| Compound | Space group | System | Functional | Remark | Result | experiment |
|---|---|---|---|---|---|---|
| WRb2OCl5 | I4mm | - | BLYP | doubtful: it includes the strain energy of another functional's geometry | formation energy -1.74 eV/atom | - |
| OsThH6 | R-3m | (10-10)-plane biaxial strain: +3%, cell clamped out of plane | HSE06 | - | calculated band gap 3.11 eV | - |
| L12 Ru3Nb | Pm-3m | [001] axis strained uniaxially by +2% | r2SCAN | - | volume 14.6 Å³/atom | - |
| SbGa3N3As | P3m1 | - | PBEsol | - | lowest optical phonon at the zone centre (negative if imaginary) 17.30 cm⁻¹ | - |
| Y2GeBr2 | R-3m | - | vdW-DF3-opt1 | doubtful: it includes the strain energy of another functional's geometry | formation energy -1.70 eV/atom | - |
| potassium fluorozirconate (K2ZrF6) | P-31m | - | r2SCAN | - | volume 18.2 Å³/atom | K2ZrF6 (Cmcm): volume 14.46 Å³/atom (diffraction) |
| Al5In2N4As3 | Cm | - | AM05 | - | density of states within about 0.4 eV of the Fermi level 0.105 states/eV per atom | - |
| Ru2Si | P-62m | using the Pd2Si cell parameters | mBEEF | - | magnetic moment 0.26 μB/atom | - |